LiLaTi2O6 (P4/mmm) by r2SCAN → enthalpy of formation -3.3 eV per atom
Nb₂TiRe (P2/m, No. 10), +2.4% biaxial strain in the (001) plane, other dimensions held by PBEsol (remark: without LO-TO splitting) → ω_max(Γ) 241 cm^-1
hexagonal InGaO₃ (P6₃/mmc, No. 194), +3% uniaxial strain along [0001], other dimensions held by PBE0@PBE → calculated electronic band gap 3.6 eV; vs experimental value: unstrained InGaO3 (β-Ga2O3 type, C2/m): band gap = 3.3 eV (approximate)
Hf₂SnGeO₈ (Immm, No. 71), -1.2% uniaxial strain along [100] by SevenNet-l3i5+D3(BJ) (machine-learned potential) → atomic volume 12 Å^3/atom
HfWC₂ (P4/mmm, No. 123), on the lattice of HfNbC2 by MACE-MPA-0 (machine-learned potential) → bulk modulus 261 GPa
Pb2SnTiO6 (Pmm2) by LDA → harmonic mean of the directional hole effective masses 0.597 mₑ
BaCaTi₂O₆ (I-42m, No. 121), +2.4% biaxial strain in the (100) plane by PBEsol → mean in-plane stress σ∥ (positive = tensile) 8.171 GPa
ordered AlP₀.₅As₀.₅ (R3m, No. 160), at 0.5 GPa by HSE06 → calculated direct gap Eg,dir 2.957 eV
In6TeS5, sheet, +1.5% uniaxial strain along a shortest lattice vector by HSE06@PBE → calculated electronic band gap 2.6 eV
WTiTe₄, atomically thin sheet by LDA → density of states N(E) averaged over approximately EF ± 0.2 eV 0.711 states/eV per atom
TiRuO4 (P-421m), +0.5% biaxial strain in the (100) plane by PBEsol → atomic volume 10 Å^3/atom
Ba₂TiOF₆ (Cc, No. 9), -3% uniaxial strain along [010] by PET-OMat-S (machine-learned potential) → atomic volume 16 Å^3/atom; vs experimental value: unstrained Ba2TiOF6 (Cc): volume = 15.49 Å³/atom (diffraction)
SnGeSi6 (P-42m) by PBE0 → calculated direct gap Eg,dir 1.441 eV
CaMn₂Ge₂ (I4/mmm, No. 139) by MACE-MPA-0 (machine-learned potential) → atomic volume 18 Å^3/atom; vs experimental value: volume = 18.92 Å³/atom (diffraction)
iridarsenite (iridium diarsenide) (P2₁/c, No. 14) by r2SCAN → average distance from the As site to its 4 nearest neighbors 2.474 Å
Co3Pd (P-6m2) by PBEsol → enthalpy of formation 0.1 eV per atom
K2BaSi4 (Ima2), +1.5% biaxial strain in the (001) plane, other dimensions held by CHGNet 0.3.0 (machine-learned potential) (remark: doubtful: it relaxed to a cell whose proportions differ from the given one's by over 8%) → strain energy Es 1.612 meV/atom, mean in-plane stress σ∥ (positive = tensile) 0.551 GPa
Sc2GaAlO6 (R3) by LDA → harmonic mean of the directional hole effective masses 1.792 mₑ
InAlO₃ (R32, No. 155) by LDA → calculated direct gap Eg,dir 2.413 eV
ZrMoN2 (P-6m2) by optB88-vdW → enthalpy of formation -1.1 eV per atom
AuAgIn3 (C2) by r2SCAN → enthalpy of formation -0.1 eV per atom
rock-salt zirconium mononitride (Fm-3m, No. 225), -0.75% biaxial strain in the (001) plane by PET-MAD-S 1.6 (machine-learned potential) → strain energy Es 2.245 meV/atom, mean in-plane stress σ∥ (positive = tensile) -4.075 GPa
Zr3Ta3Ga4 (Amm2), +1.6% biaxial strain in the (001) plane, other dimensions held by PBE → density of states N(E) averaged over approximately EF ± 0.2 eV 0.769 states/eV per atom, strain energy Es 9.163 meV/atom, mean in-plane stress σ∥ (positive = tensile) 4.978 GPa
fluorite MgF2 (Fm-3m) by vdW-DF-cx → atomic volume 10 Å^3/atom; vs experimental value: MgF2 (P42/mnm): volume = 10.88 Å³/atom (diffraction)